First-principles data

- rhombohedral scandium yttrium oxide ScYO₃ (R3̄c), pressure: 2.5 GPa: DFT-PBE orientationally averaged effective hole mass (harmonic average) 0.828 m₀
- monoclinic Pb₃Zn₂S₃Se₂ (Cm): DFT (r2SCAN) orientationally averaged effective hole mass (harmonic average) 0.756 m₀
- rhombohedral nickel dibromide (R3̄m): PBE+D3(BJ) (remark: without LO-TO splitting) highest optical phonon frequency at Γ 204 1/cm
- wurtzite-derived magnesium germanium nitride, biaxial ε∥ = -2%, (001) plane: DFT (LDA) distance from nitrogen to the furthest atom in its first coordination sphere 2.070 angstrom, out-of-plane strain normal to (001) 1.300 %
- orthorhombic ordered Hf₀.₂₅Zr₀.₇₅O₂ (Pmm2), -1.2% axial strain in the [001] direction: DFT (LDA) calculated Eg (direct) 3.962 eV
- trigonal Ga₂AlPAs₂ (P3m1): MACE-MPA-0 (machine-learned potential) C44 33.79 GPa, Poisson's ratio from the Hill-averaged bulk and shear moduli 0.285, empirically estimated Vickers hardness 5.832 GPa, longitudinal wave speed cL in a polycrystal 5.492 km/s, vt (polycrystal) 3.011 km/s, elastic Debye temperature θD 353.7 K
- h-BN (P63/mmc): GFN1-xTB (tight binding) cell volume per atom 9.2 A^3/atom [lab value: volume = 9.04 Å³/atom (diffraction)]
- rhombohedral lithium tantalum niobium oxide Li₂TaNbO₆ (R3̄), biaxial ε∥ = +1.6%, (0001) plane: SevenNet-l3i5 (machine-learned potential) energy relative to the unstrained structure 3.883 meV per atom, mean in-plane stress σ∥ (positive = tensile) 3.458 GPa